Simulation summary

formula & space group & system & theory & remark & result & measured \\
\hline
vacancy-ordered double perovskite Cs2SnBr6 & Fm-3m & - & PBE & - & B$_{0}$ 8 GPa & bulk modulus 11 GPa (powder, synchrotron X-ray diffraction to 20 GPa) \\
zinc-blende ZnSe & F-43m & -1.2% uniaxial strain along [110] & PBEsol & - & volume 22.3 Å^3/atom & unstrained ZnSe (F-43m): volume 22.55 Å³/atom (diffraction) \\
K2Hg3Ge2Se8 & C2 & - & PET-OMat-S (machine-learned potential) & - & G$_{Hill}$ 5.53 GPa; aggregate Young's modulus Y (VRH) 14.71 GPa & - \\
α-Ga$_{2}$O$_{3}$ & #167 & - & GW (G0W0 from PBE) & - & calculated minimum direct band gap 4.768 eV & smallest direct gap 5.3 eV (α (corundum)) \\
GeO$_{2}$ & #15 & - & GLLB-SC & doubtful & m$_{h}$* (harmonic average over directions) 4.839 mₑ & - \\
Ga4TeSe2S & R3m & - & LDA & - & lowest q = 0 optical phonon frequency ν$_{opt}$ (minus sign if imaginary) 20.71 cm-1 & - \\
TiO & #194 & - & RPBE & doubtful: it includes the strain energy of another functional's geometry & energy difference ΔE with respect to the C2/m phase 117.9 meV/atom & - \\
YCr$_{4}$Si$_{2}$ & #136 & - & PBE & - & largest local magnetic moment (spin contribution) 0.000 μ_B & - \\
simple cubic Sb & - & started as Pm-3m & PBE+D3(BJ) & - & B$_{0}$ 64 GPa & Sb (trigonal, R-3m): bulk modulus 40.4 GPa (single crystal, 295 K, Reuss value from single-crystal elastic constants) \\
Pb$_{7}$CaZr$_{8}$O$_{24}$ & #221 & - & PBE & - & calculated bandgap energy 2.50 eV & - \\
MoReS$_{4}$ & #187 & - & PBE+D3(BJ) & - & formation enthalpy -0.70 eV/atom & - \\
tetragonal perovskite BaTiO$_{3}$ & - & -0.5% uniaxial strain along [100] & optB86b-vdW & - & calculated minimum direct band gap 2.248 eV & unstrained BaTiO3 (P4mm): smallest direct gap 3.05 eV (298 K, optical absorption) \\
HfTi$_{3}$O$_{8}$ & #21 & -2% biaxial strain in the (001) plane & GFN1-xTB (tight binding) & - & strain energy 5.235 meV/atom; average in-plane stress (tensile positive) -3.984 GPa & - \\
Fe$_{3}$Co$_{3}$Si$_{2}$ & #160 & - & PBEsol & - & unit-cell edge length a 3.933 Å; c 19.28 Å; mass per unit volume 7.721 g/cm³; mean nearest-neighbor separation 2.401 Å; shortest Si–neighbor distance in the first coordination shell 2.399 Å; largest Si–ligand distance in the first coordination shell 2.422 Å & - \\
Si$_{5}$C$_{4}$Ge & #160 & at 8 GPa & PBEsol & - & relative change in volume ΔV/V$_{0}$ -4.565 % & - \\
Pb2HfZrO6 & Pmm2 & - & PBEsol & doubtful & m$_{h}$* (harmonic average over directions) 0.564 mₑ & - \\
GaSb & - & +1% biaxial strain in the (001) plane & SevenNet-l3i5 (machine-learned potential) & - & volume 29.7 Å^3/atom & - \\
Cu & - & - & RPBE & - & elastic stiffness constant C$_{44}$ 72.96 GPa; Poisson's ratio (Voigt–Reuss–Hill average) 0.333; longitudinal wave velocity of the polycrystalline aggregate 4.698 km/s; transverse sound velocity v$_{t}$ of the polycrystalline aggregate 2.353 km/s; elastic Debye temperature θ$_{D}$ 339.9 K & C44 75.1 GPa (fcc, single crystal, 298 K), Poisson's ratio 0.35 (298 K), longitudinal speed of sound 4759 m/s, or 4.759 km/s (293 K), transverse speed of sound 2.26 km/s (polycrystal, 293 K), Debye temperature 345 K (approximate) \\
Al$_{3}$O$_{4}$ & #74 & - & PBE & - & volume 9.8 Å^3/atom & - \\
BiAs$_{3}$Se$_{3}$Te$_{3}$ & - & two-dimensional structure, on the lattice of BiSb3Se3Te3 & PBEsol & - & ionisation energy 5.37 eV & - \\
ZnTe & #181 & +2.25% biaxial strain in the (0001) plane, other dimensions held & bond-order (force field) & doubtful: it relaxed to a cell whose proportions differ from the given one's by over 8%; without LO-TO splitting & highest Γ-point phonon frequency 239 cm-1 & unstrained ZnTe (zinc blende, F-43m): highest zone-centre phonon 177 cm⁻¹ (single crystal, 300 K, off-resonance Raman) \\
PtGeNi$_{2}$Si$_{4}$ & #10 & - & PBEsol & doubtful: it includes the strain energy of another functional's geometry & formation enthalpy -0.32 eV/atom & - \\
cubic BN & - & - & PBE+D3(BJ) & - & mean electronic dielectric constant ε$_{∞}$ 4.593 & electronic permittivity 4.5 (zincblende) \\
Ru$_{4}$GeSi$_{3}$ & #146 & +3% biaxial strain in the (11-20) plane & PET-OMat-S (machine-learned potential) & - & volume 14.1 Å^3/atom & - \\